Simulation summary

At the r2SCAN+D3(BJ) level, NbPtTe4 (P2/m) (under 4.5 GPa) shows a density of states within about 0.2 eV of the Fermi energy of 0.602 states/eV per atom.
At the MACE-MPA-0 (machine-learned potential) level, InGaPAs (P1) (P1 atomic arrangement with 58% mixed pairs) shows a relative energy vs. I212121 ordering of 0.258 meV per atom.
At the DFT (PBEsol) level, a nanosheet of GeBrI (remark: doubtful) shows a CBM depth below vacuum of 4.08 eV.
At the r2SCAN+D3(BJ) level, PtSeTe (P3m1) (P3m1 atomic arrangement with 75% mixed pairs) shows a D_calc of 9.904 g/cc, a mean nearest-neighbour (NN) spacing of 2.608 Å, a unit-cell parameter a of 3.904 Å and a length of lattice vector c of 20.41 Å.
According to DFT (r2SCAN), K2NiF4-type Ca2SiO4 (I4/mmm) has a total energy with respect to the Pnma structure of 149.6 meV per atom.
At the PET-OMat-S (machine-learned potential) level, Mn2Ir4HgGe (R-3m) (-1.5% biaxial strain in the (0001) plane) shows an average volume per atom of 14.8 A^3/atom.
At the PET-MAD-S 1.6 (machine-learned potential) level, CaNi2P2 (I4/mmm) (on the lattice of LaNi2P2) (remark: doubtful: it relaxed to a cell whose proportions differ from the given one's by over 8%) shows a frequency of the lowest Γ-point optical mode (negative values denote imaginary frequencies) of 112.9 cm⁻¹.
According to DFT (PBE), Pb2SSe (R-3m) (uniaxial strain ε = +4.5% along [0001]) has a unit-cell parameter a of 4.254 Å, a length of lattice vector c of 22.10 Å, a D_calc of 7.558 g/cc, a mean nearest-neighbour (NN) spacing of 3.050 Å, a shortest Pb–neighbor distance in the first coordination shell of 3.030 Å and a distance from lead to the furthest atom in its first coordination sphere of 3.110 Å.
At the DFT (PBE) level, MgHgS2 (P-4m2) (ε_biax = -1.2% in the (001) plane) shows a calculated band gap E_g of 1.07 eV.
At the HSE06@PBE level, kalsilite (KAlSiO4) (P63) (ε_biax = -2% in the (0001) plane) shows a calculated minimum vertical band gap of 6.577 eV.
According to PBE+D3(BJ), NbMo3S8 (Imm2) (+0.5% biaxial strain in the (001) plane) has a strain energy per atom of 0.249 meV per atom and an avg. in-plane stress (+ = tension) of 0.711 GPa.
At the BLYP level, MoReS4 (P-3m1) (remark: doubtful: it includes the strain energy of another functional's geometry) shows an E_form of -0.46 eV per atom.
According to DFT (PBEsol), ScCrInC (P-6m2) (lattice parameters set to ScNbInC values) has a net magnetic moment μ of 0.44 μB/atom.
At the DFT (PBEsol) level, TiIrO4 (Cmmm) ([001] axis strained by +2%, remaining dimensions unchanged) shows a mean nearest-neighbour (NN) spacing of 1.979 Å, a shortest Ti–neighbor distance in the first coordination shell of 1.985 Å and a distance from titanium to the furthest atom in its first coordination sphere of 1.986 Å.
According to PET-OMAD-S (machine-learned potential), tetragonal thallium indium ditelluride (I4/mcm) has an average volume per atom of 31.5 A^3/atom. As measured, it has a volume of 32.28 Å³/atom (diffraction).
At the DFT (PBE) level, GeHf5N8 (Pm) (remark: doubtful) shows a reciprocal of the direction-averaged inverse hole effective mass of 1.770 m_e.